SrCu2O2 [I41/amd], point defect Se(O), substitution level 1/20 / hybrid DFT (HSE06) / calculated widest DOS gap near the Fermi level E_F: 3.106 eV / calculated gap between the highest occupied and lowest unoccupied levels: 3.106 eV; vs expt.: SrCu2O2 (I41/amd): band gap = 3.2 eV (p-type)
RbTlI2 [R3m] / M06-HF / calculated widest DOS gap near the Fermi level E_F: 8.819 eV / calculated gap between the highest occupied and lowest unoccupied levels: 8.819 eV
Pb3Sn3Se2Te4 [Cm], point defect In(Pb) (site 1 of 3), substitution level 1/9 / optB88-vdW / calculated widest DOS gap near the Fermi level E_F: 0.346 eV / calculated gap between the highest occupied and lowest unoccupied levels: 0.000 eV
Janus SnSSe, neutral point defect V(S), simulation box of 27 atoms / HSE06+D3(BJ) / calculated widest DOS gap near the Fermi level E_F: 1.156 eV / calculated gap between the highest occupied and lowest unoccupied levels: 1.156 eV; vs expt.: SnSSe (alloy, P-3m1): band gap = 1.59 eV (nanostructure, diffuse reflectance)